- BaSeO4 in I41/amd, on the lattice of SrSeO4: evGW@r²SCAN calculated smallest direct gap 8.522 eV
- TiZr₂Zn₃ in #123: PBEsol (remark: doubtful) resistivity from phonons at 300 K (in the basal plane) 30.18 μΩ cm, resistivity from phonons at 300 K (along c) 37.04 μΩ cm, electron-phonon coupling constant λ 0.082, electrons' mean free path at 300 K 16.32 nm
- VGe₂W₃ in #123: HSE06 calculated band gap 0.0 eV
- Sc₂GaN₃ in #139: PBEsol volume 11 Å³ per atom
- Ag₆Au₂Te₃Se in #146: HSE06 hole mass (harmonic mean over directions) 0.832 m_e, energy of mixing from Ag3AuSe2 and Ag3AuTe2 in the R32 structure 0.867 meV/atom
- MgSn2 in P-62m: PET-OMAD-S (machine-learned potential) energy of formation -0.1 eV per atom
- AlB₂N₂P in #119: r2SCAN hole mass (harmonic mean over directions) 0.393 m_e
- Cd₃Mg₃S₄Te₂ in #156: PBEsol volume 27 Å³ per atom
- MgTiPtIr in #216: BLYP density of states within about 0.2 eV of the Fermi level 0.689 states/eV per atom, mean Fermi velocity 4.158 10⁵ m/s
- Hf₃ZrC₄ in #47, lattice parameters set to Hf₃TaC₄ values: r2SCAN mean distance to the nearest neighbour 2.287 Å, mean distance from the Zr site to its 6 nearest neighbours 2.302 Å
- VCrPt₄ in #47, +3% strain along [010], no Poisson relaxation: SevenNet-l3i5 (machine-learned potential) lowest optical phonon at the zone centre (negative if imaginary) 46.72 cm⁻¹
- BaPdGa₃ in #107: r2SCAN resistivity at 300 K 23 μΩ cm
- HgBe₇S₅Se₃ in #156: HSE06 mean electron mass 0.90 electron masses
- LaY3O6 in Cm: HISS energy of mixing from La2O3 and Y2O3 in the P-3m1 structure 21.16 meV/atom
- YSc₃In₂N₆ in #10: PBEsol (remark: doubtful) static permittivity 51
- anticotunnite sodium sulfide: PBEsol volume 21 Å³ per atom [measured: Na2S (Fm-3m): volume = 23.39 Å³/atom (diffraction)]
- Mg₂MnRuAl₂ in #65: PBEsol net moment 0.4 μB per atom
- PdWP₂ in #194: HSE06 elastic constant C33 320.9 GPa, elastic constant C44 105.5 GPa, Poisson's ratio (Hill average) 0.315, longitudinal speed of sound in a polycrystal 5.629 km/s, transverse speed of sound in a polycrystal 2.925 km/s, elastic Debye temperature 396.2 K
- CuS in P63mc, -2.4% biaxial strain in the (0001) plane: r2SCAN strain normal to the (0001) plane 2.635 %
- HfZrIn in I4mm: HSE06 energy of formation -0.2 eV per atom
- Pd₇Fe in #225: PBEsol bulk modulus 202 GPa
- Cs₅HF₄ in #12: SevenNet-l3i5 (machine-learned potential) volume 30 Å³ per atom
- Ni₂Ag₂Zn in #139: HSE06 (remark: without LO-TO splitting) top optical phonon 236 cm⁻¹
- PtNiCuAl₃ in #99: HSE06 density of states within about 0.2 eV of the Fermi level 0.244 states/eV per atom